{"compound": "ordered In0.6Al0.4P", "space_group": "#12", "system": "(010)-oriented surface, 7.5 Å film", "method": "HSE12+SOC", "remark": "doubtful: this k-mesh is coarse for a metal", "work function [eV]": 4.96}
{"compound": "CsHgBrI2", "space_group": "#11", "method": "PBEsol", "mean electron mass [m_e]": 0.58}
{"compound": "La3B4", "space_group": "#71", "system": "(100)-oriented surface, 7.9 Å film", "method": "HSE06", "remark": "doubtful: it includes the strain energy of another functional's geometry", "surface energy [J/m2]": 1.46}
{"compound": "BaZn3Al4", "space_group": "P4/mmm", "system": "Ge substituting for Al, 1 in 16", "method": "r2SCAN", "density of states within about 0.4 eV of the Fermi level [states/eV per atom]": 0.312}
{"compound": "Co2Pd6Ni", "space_group": "#69", "system": "(100)-oriented surface, 3.8 Å film", "method": "PBEsol", "density of states within about 0.2 eV of the Fermi level [states/eV per atom]": 1.171, "spin polarisation near the Fermi level [%]": -62.27, "largest spin moment on one atom [μB]": 2.164}
{"compound": "alpha-Cu3V2O8", "space_group": "P-1", "system": "Br substituting for O (site 2 of 4), 1 in 16", "method": "PBEsol", "remark": "doubtful", "substitution energy [eV]": 1.25}
{"compound": "Ta6Zn7", "space_group": "#166", "system": "(10-11)-oriented surface, 12.8 Å film", "method": "PBEsol", "work function [eV]": 4.14}
{"compound": "Ta2Mo3S5Se5", "space_group": "#8", "system": "2D sheet, 1 layer", "method": "HSE06+D3(BJ)", "remark": "doubtful", "work function [eV]": 5.71}
{"compound": "delafossite AgInO2", "system": "Sb(Ag), 1 in 7", "method": "LDA", "remark": "doubtful: the moment doesn't fit the electron count, so bands are partly filled on this k-mesh", "net spin moment of the cell [μB]": 1.487, "largest spin moment on one atom [μB]": 0.799}
{"compound": "HfPt2S3Se3", "space_group": "#8", "method": "optB86b-vdW", "remark": "doubtful: it includes the strain energy of another functional's geometry", "energy of formation [eV/atom]": -0.74}
{"compound": "Sr2Cd2P3", "space_group": "#12", "method": "PBEsol", "energy of formation [eV/atom]": -0.74}
{"compound": "Ta6Nb", "space_group": "#148", "system": "Ta(Nb)^×, 35-atom cell, Ta-rich", "method": "r2SCAN", "remark": "doubtful: the reference from which the result counts may be unsound", "defect formation energy [eV]": 0.06}
{"compound": "AgAlTe2", "space_group": "I-42d", "system": "C substituting for Al, 1 in 8", "method": "HSE06", "theoretical widest gap near the Fermi level [eV]": 0.965, "theoretical gap between filled and empty levels [eV]": 0.000, "experimental value": "undoped AgAlTe2 (I-42d): band gap = 2.3 eV"}
{"compound": "Mn2FeInN", "space_group": "#123", "method": "TM", "density of states within about 0.4 eV of the Fermi level [states/eV per atom]": 0.728, "spin polarisation near the Fermi level [%]": -57.15, "largest spin moment on one atom [μB]": 3.103}
{"compound": "SrCaCu2P2", "space_group": "P-3m1", "system": "(11-20) surface, 6.0 Å film", "method": "r2SCAN", "ionization energy [eV]": 3.93}
{"compound": "In3Ga2P2As3", "space_group": "#8", "method": "r2SCAN+D3(BJ)-ATM", "hole mass (harmonic mean over directions) [m_e]": 0.123}
{"compound": "Ti2CO", "system": "(110) film, about 8 Å thick, with Mn for the outermost Ti", "method": "PBEsol+DMFT", "largest lasting moment of a d shell in the paramagnet [μB]": 1.976, "largest instantaneous moment of a d shell [μB]": 2.687}
{"compound": "In4GeS3", "space_group": "#59", "system": "(100)-oriented surface, 8.3 Å film", "method": "optPBE-vdW", "density of states within about 0.2 eV of the Fermi level [states/eV per atom]": 0.496}
{"compound": "Cd2HgZn2Se5", "space_group": "R3m", "system": "(11-20) surface, 8.3 Å film", "method": "SG4", "remark": "doubtful: it includes the strain energy of another functional's geometry", "surface energy [J/m2]": 0.23}
{"compound": "Cd3ZnSe3Te", "space_group": "#8", "system": "(010)-oriented surface, 4.3 Å film", "method": "r2SCAN+rVV10", "electron affinity [eV]": 3.45}
{"compound": "In4AlAs3Sb2", "space_group": "#8", "system": "(010)-oriented surface, 8.7 Å film", "method": "HSE12", "ionization energy [eV]": 5.37}
{"compound": "Fe7Ni2", "system": "film, in (0001) orientation,, about 7 Å thick ({111} on the underlying cubic axes), with Mn for the outermost Fe", "method": "LDA", "net moment [μB/atom]": 2.27}
{"compound": "ScInAlN3", "space_group": "#10", "method": "HSE06", "theoretical widest gap near the Fermi level [eV]": 2.412, "theoretical gap between filled and empty levels [eV]": 2.412}
{"compound": "Sc2Mn2CSi2", "space_group": "#139", "system": "Nb(Sc), 1 in 10", "method": "BEEF-vdW", "remark": "doubtful: it includes the strain energy of another functional's geometry", "substitution energy [eV]": 0.50}